| compound | symmetry | case | functional | atomic volume [Å³ per atom] | measured |
|---|---|---|---|---|---|
| Mg0.364Pb0.636S | Fm-3m, no. 225 | random alloy | r²SCAN+rVV10 | 23.3 | - |
| tetragonal RbCu4Se3 | P4/mmm, no. 123 | - | DFT-r2SCAN | 20.1 | - |
| rhombohedral BaSrIrGa | R3m, no. 160 | - | r²SCAN+rVV10 | 34.3 | - |
| monoclinic BaTi2O5 | C2, no. 5 | - | DFT-r2SCAN | 12.8 | volume 12.70 Å³/atom (293 K, diffraction) |
| V0.25Hf0.75N | Fm-3m, no. 225 | random alloy | DFT-r2SCAN | 11.2 | - |
| LaFe0.5V0.5O3 | P2_1/c, no. 14 | random alloy | r²SCAN+U | 12.2 | - |
| Nb0.267V0.733B | Cmcm, no. 63 | random alloy | DFT-r2SCAN | 9.7 | - |
| monoclinic Sc8C2N3 | C2/m, no. 12 | - | DFT-r2SCAN | 15.1 | - |